Calculated properties

Within PW91, hexagonal SnGe2C (space group No. 187) is found to have a cell volume per atom of 20.6 Å^3/atom.
Within DFT-r2SCAN, monoclinic Sn3PtSe8 (space group No. 12) is found to have a hole effective mass (harmonic mean over directions) of 0.323 m0.
monoclinic ordered NbAs0.25P0.75 (space group No. 5) (biaxially strained by -3% in the (001) plane) was studied in DFT (LDA), where its average in-plane stress (tensile positive) equals -16.32 GPa.
Within DFT-PBE, rhombohedral CaCdF4 (space group No. 166) (biaxially strained by +1.5% in the (10-10) plane) is found to have an energy difference ΔE with respect to the unstrained lattice of 1.779 meV atom⁻¹ and an average in-plane stress (tensile positive) of 1.672 GPa.
A sheet of WSSe (+3% uniaxial strain in its plane, at right angles to a shortest lattice vector, other dimensions held) was studied in PET-OMat-S (machine-learned potential), where its frequency of the lowest Γ-point optical mode (negative values denote imaginary frequencies) equals 105.3 1/cm.
L12 PtNi3 was studied in MS2, where its DOS within ~0.2 eV of EF equals 1.109 states/eV per atom, its electron spin polarization in an energy window around EF equals -69.32 % and its largest local spin magnetic moment μ_spin equals 0.859 Bohr magnetons.
Within DFT-PBE, cubic YTiO3 (space group No. 221) is found to have a density of 5.230 g cm⁻³, an average nearest-neighbour interatomic distance of 2.104 Å, a lattice parameter a of 3.886 Å and an average distance from the Ti site to its 6 nearest neighbors of 1.943 Å.
rhombohedral ordered Rb0.5Li0.5TaO3 (space group No. 155) (at p = 5 GPa) was studied in DFT-PBEsol, where its lattice parameter a equals 5.488 Å, its c lattice constant equals 13.74 Å, its density equals 7.649 g cm⁻³, its average nearest-neighbour interatomic distance equals 2.075 Å, its min. Rb–1NN distance equals 2.622 Å and its maximum first-shell bond length around rubidium equals 2.866 Å.
IrCu (space group P-6m2) (+1.5% biaxial strain in the (0001) plane) was studied in PET-OMat-S (machine-learned potential), where its energy difference ΔE with respect to the unstrained lattice equals 8.872 meV atom⁻¹ and its average in-plane stress (tensile positive) equals 6.640 GPa.
orthorhombic tridymite (silica) (space group No. 20) (biaxially strained by -1% in the (001) plane) was studied in DFT-r2SCAN, where its cell volume per atom equals 14.6 Å^3/atom. When unstrained SiO2 (C2221) is measured, the volume is 15.08 Å³/atom (diffraction).
orthorhombic W5Ni (space group No. 65) (at p = 7.5 GPa) was studied in DFT-PBEsol, where its cell volume per atom equals 14.6 Å^3/atom.
orthorhombic ordered Ta0.5Nb0.5Mo (space group No. 47) was studied in PET-OMat-S (machine-learned potential), where its heat of formation equals -0.08 eV atom⁻¹.
hexagonal SrAu5 (space group No. 191) was studied in DFT-PBEsol (remark: doubtful: it includes the strain energy of another functional's geometry), where its heat of formation equals -0.43 eV atom⁻¹.
YScAlN3 (space group C2/c) was studied in PET-MAD-S 1.6 (machine-learned potential), where its isotropic shear modulus μ (Hill approximation) equals 128.7 GPa, its Hill Young's modulus EH equals 312.0 GPa, its maximum zone-centre phonon frequency ω_max of the modelled cell equals 685.9 1/cm, its total-energy difference E − E(ordered Imm2) equals 8.645 meV atom⁻¹, its VRH Poisson's ratio equals 0.212 and its longitudinal wave speed cL in a polycrystal equals 8.549 km/s.
tetragonal Ru2CoPdSi8 (space group No. 99) was studied in DFT-PBE, where its density equals 5.537 g cm⁻³, its average nearest-neighbour interatomic distance equals 2.402 Å, its lattice parameter a equals 3.821 Å, its c lattice constant equals 12.16 Å and its average distance from the Pd site to its 8 nearest neighbors equals 2.525 Å.
TiPtSi2 (space group Pmmm) (-3.6% uniaxial strain along [010]) was studied in LAK, where its DOS within ~0.4 eV of EF equals 0.502 states/eV per atom.
rhombohedral ordered Sn0.2Si0.8C (space group No. 160) (biaxially strained by +4.5% in the (0001) plane) was studied in MACE-MPA-0+D3(BJ) (machine-learned potential), where its cell volume per atom equals 12.3 Å^3/atom.
cubic ThPdSn (space group No. 216) was studied in MACE-MPA-0 (machine-learned potential), where its cell volume per atom equals 26.3 Å^3/atom.
ZrTi3O8 (space group Immm) (+1% biaxial strain in the (001) plane) was studied in PET-OMat-S (machine-learned potential), where its energy difference ΔE with respect to the unstrained lattice equals 3.904 meV atom⁻¹ and its average in-plane stress (tensile positive) equals 5.426 GPa.
Within PET-OMat-S (machine-learned potential), trigonal Ta2Nb3MoC6 (space group No. 156) ((11-20) in-plane biaxial strain of -3%, no out-of-plane cell relaxation) is found to have an energy difference ΔE with respect to the unstrained lattice of 48.05 meV atom⁻¹ and an average in-plane stress (tensile positive) of -24.63 GPa.
Within DFT-r2SCAN, PtAuGe2 (space group Pnnm) is found to have a DOS within ~0.2 eV of EF of 0.340 states/eV per atom.
orthorhombic NbSi2C3 (space group No. 44) was studied in SevenNet-l3i5 (machine-learned potential), where its incompressibility equals 179 GPa.
tetragonal Pb3Zr2O7 (space group No. 139) (at p = 12 GPa) was studied in DFT-r2SCAN, where its lattice parameter a equals 4.061 Å, its c lattice constant equals 20.55 Å, its density equals 8.977 g cm⁻³, its average nearest-neighbour interatomic distance equals 2.148 Å, its min. Zr–1NN distance equals 2.031 Å and its maximum first-shell bond length around zirconium equals 2.091 Å.
half-Heusler HfNiSi (biaxially strained by -2.25% in the (001) plane) was studied in DFT-HSE06, where its computed min. direct gap equals 1.449 eV.
CdAl4O7 (space group C2/c) (+2.4% uniaxial strain along [100]) was studied in rSCAN, where its energy difference ΔE with respect to the unstrained lattice equals 2.649 meV atom⁻¹ and its σ_uniaxial (tensile > 0) equals 3.134 GPa.
Bi4O4TeSe (space group Cmmm) was studied in DFT-r2SCAN, where its maximum first-shell bond length around tellurium equals 3.947 Å.
rhombohedral Bi2FeAlO6 (space group No. 146) (+6.75% shear deformation between [1-100] and [0001]) was studied in DFT-PBEsol (remark: doubtful), where its computed VBM–CBM gap equals 0.63 eV.
Within DFT-PBEsol, NaLiCr2F8 (space group Immm) is found to have a maximum first-shell bond length around chromium of 1.958 Å.
Within PET-OMat-S (machine-learned potential), Ru2CoNiSi8 (space group P2/m) (at 3 GPa) is found to have a cell volume per atom of 13.9 Å^3/atom.
V8Cr2O15F5 (space group Amm2) was studied in PBE+U, where its largest local spin magnetic moment μ_spin equals 2.930 Bohr magnetons.
orthorhombic PbGeO2 (space group No. 36) was studied in DFT-PBEsol, where its CBM effective mass equals 0.31 m0.
Within DFT-r2SCAN, orthorhombic HfV3S4O4 (space group No. 65) (at the lattice parameters of HfW3S4O4) is found to have a computed VBM–CBM gap of 0.00 eV.